Computed values

| compound | space group | system | method | remark | result | experiment |
|---|---|---|---|---|---|---|
| orthorhombic Hf3RuB4 | Pmmm | - | DFT-r2SCAN | - | net magnetic moment 0.00 μB per atom | - |
| monoclinic Sc4O4(OH)3F | Cm | wavelength: 1064 | at 1064 nm, r²SCAN carried to HSE06's gap by Miller's rule | - | largest phase-matched effective d at 1064 nm 4.04 pm/V; phase-matched d²/n³ at 1064 nm 2.48 pm²/V²; powder's d at 1064 nm 2.92 pm/V; largest d for like polarisations at 1064 nm 4.37 pm/V | - |
| LaAgMo2O8 | I-4 | - | B3LYP | - | formation energy -2.38 eV per atom | - |
| tetragonal Sr2ZnO2Cl2 | I4/mmm | - | r²SCAN+rVV10 | - | net magnetic moment 0.00 μB per atom | - |
| monoclinic Na2SnSe3 | P21/c | - | r²SCAN+rVV10 | - | density 4.07 g/cm³; energy above competing phases 28 meV/atom; cohesive energy 3.23 eV/atom | Na2SnSe3 (monoclinic): density = 3.92 g/cm³ (experimental density) |
| Li2CaMnF6 | R3 | - | r²SCAN+U | the magnetic order is undecided | largest atomic moment 4.25 μB; magnetisation 0.51 T; lead of parallel spins over the best other order -0.3 meV per magnetic atom | - |
| Sr(N3)2 | I4/mcm | - | DFT-r2SCAN | - | volume 15.2 Å³ per atom | - |
| rhombohedral In3Se2Cl5 | R3 | - | r²SCAN+rVV10 | - | energy above competing phases 22 meV/atom; cohesive energy 3.18 eV/atom | - |
| trigonal Zr4P3Te2 | P-3m1 | - | r²SCAN+rVV10, from the Fermi surface | - | mean plasma frequency 3.60 eV | - |
| tetragonal ScCoAl5 | P4/mmm | - | DFT-PBEsol | - | net magnetic moment 0.00 μB per atom | - |
| M'-yttrium orthotantalate | P2/c | - | DFT-HSE06 | - | calculated least direct gap 6.12 eV; calculated band gap with spin-orbit coupling 5.69 eV | band gap = 5.1 eV (powder, absorption edge and luminescence excitation); YTaO4 (C2/c): band gap = 5.0 eV (transmittance) |
| tetragonal RbAg2VS4 | I-42m | - | r²SCAN+rVV10 | - | density 4.25 g/cm³; energy above competing phases 29 meV/atom; cohesive energy 3.82 eV/atom | - |
| orthorhombic ordered Sr0.5Ca0.5ZrO3 | Pmn21 | - | DFT-r2SCAN | - | net magnetic moment 0.00 μB per atom | - |
| tetragonal K2CaTiO4 | I-4 | - | DFT-HSE06 | - | calculated least direct gap 5.31 eV | - |
| Nowotny–Juza lithium zinc nitride | - | start: r²SCAN | G0W0@r²SCAN | - | least direct gap by G0W0 from r2SCAN 1.92 eV; excess of the least direct gap over the band gap by G0W0 from r2SCAN 0.00 eV | band gap = 1.91 eV (at an unstated temperature) |
| orthorhombic Cs2As4O7 | Imm2 | - | r²SCAN+rVV10 | - | density 3.93 g/cm³; cohesive energy 4.06 eV/atom | - |
| Th2Te5 | I4/mmm | - | r²SCAN+rVV10 | - | least plasma energy over polarisations 0.77 eV; share of sunlight that a flat surface absorbs 51 %; plasmonic quality −ε1/ε2 at 633 nm 0.00; reflectance at 633 nm 41 % | - |
| monoclinic Pb2(C2O4)Br2 | C2/m | - | DFT-HSE06 | - | calculated band gap 3.96 eV | - |
| monoclinic BaThTe4 | P21 | - | r²SCAN+rVV10 | - | net magnetic moment 0.00 μB per atom | - |
| HgMoO4 | I41/a | - | the Wannier-Mott model (on r²SCAN's masses and permittivity) | - | binding energy of the exciton by the Wannier-Mott model 0.215 eV; radius of the exciton by the Wannier-Mott model 6.2 Å | - |
| BiTaS2 | P63/mmc | - | r²SCAN+rVV10 | - | volume 21.5 Å³ per atom | - |
| Tl2BrCl | Fm-3m | - | r²SCAN+rVV10 | without LO-TO splitting | highest zone-center phonon frequency 119 cm⁻¹ | - |
| Ni3Si5P | P3m1 | - | r²SCAN, from the optical spectrum | - | plasma energy of the free electrons 4.57 eV | - |
| cubic perovskite barium lithium hydride | - | - | DFT-r2SCAN | - | formation energy -0.63 eV per atom | - |